GFN1-xTB (tight binding) gives Ge3Si8C (space group #156) an atomic volume of 20.7 Å3/atom. rigid-ion Morse (force field) gives alpha-strontium metasilicate (space group #15) (-1.2% [010] uniaxial strain) an atomic volume of 15.3 Å3/atom. When unstrained SrSiO3 (C2/c) is measured, the volume is 14.87 Å³/atom (293 K, diffraction). Stillinger-Weber (force field) gives zinc selenide (ZnSe) (space group #160) an atomic volume of 22.8 Å3/atom. As measured, ZnSe (F-43m) has a volume of 22.76 Å³/atom (diffraction). r2SCAN predicts that NiSi2P3 (space group #44) has an atomic volume of 17.1 Å3/atom. PBEsol predicts that Mg2Zn2SSe3 (space group #113) has an atomic volume of 23.3 Å3/atom. GFN1-xTB (tight binding) gives InGa2Al3As6 (space group P3m1) (-0.8% uniaxial strain along [11-20]) an atomic volume of 22.5 Å3/atom. optPBE-vdW predicts that MgCoCuZn (space group #47) has an atomic volume of 13.4 Å3/atom. PET-MAD-S 1.6 (machine-learned potential) gives CsCl-type PdIn an atomic volume of 17.6 Å3/atom. HSE06 gives Ti2V2C3 (space group #166) an atomic volume of 10.4 Å3/atom. PBEsol gives Mg2HfTiN4 (space group #2) (ordered, space group P2/m) an atomic volume of 10.4 Å3/atom. PET-OMat-S (machine-learned potential) predicts that Pb2YNbO6 (space group #12) has an atomic volume of 14.8 Å3/atom. PBEsol gives Sr4ZnCdGe4O2S12 (space group #81) an atomic volume of 23.0 Å3/atom. PBEsol predicts that Ti2TaV3C4 (space group #164) (at 8 GPa) has an atomic volume of 10.9 Å3/atom. PET-MAD-S 1.6 (machine-learned potential) predicts that Mo3AsP2 (space group #155) (R32 chemical order, 42% hetero-pairs) has an atomic volume of 15.0 Å3/atom. PET-OMat-S (machine-learned potential) predicts that ZnIn2SnAs4 (space group #121) has an atomic volume of 28.0 Å3/atom. r2SCAN predicts that RbLi3S2 (space group C2/m) (+1.5% biaxial strain in the (100) plane) has an atomic volume of 21.0 Å3/atom. r2SCAN predicts that CdZr3O (space group #63) has an atomic volume of 18.2 Å3/atom. rVV10 predicts that C4H9NO4S (space group #7) has an atomic volume of 9.4 Å3/atom. In experiments on it, the volume is 9.66 Å³/atom (133 K, diffraction). r2SCAN predicts that güggenite (MgCu2O3) (+1% [100] uniaxial strain) has an atomic volume of 9.9 Å3/atom. When unstrained MgCu2O3 (Pmmn) is measured, the volume is 9.94 Å³/atom (diffraction). BEEF-vdW gives Mo2In2C (space group #194) an atomic volume of 17.1 Å3/atom. r2SCAN predicts that Sc3Hf2N4 (space group #166) (-1% [0001] uniaxial strain) has an atomic volume of 12.8 Å3/atom. PBEsol predicts that In6BAs7 (space group #160) has an atomic volume of 26.2 Å3/atom. PBEsol gives MgCd2ZnSe4 (space group #111) an atomic volume of 26.2 Å3/atom. PET-OMat-S (machine-learned potential) predicts that InGa2Al3P6 (space group P3m1) has an atomic volume of 21.7 Å3/atom.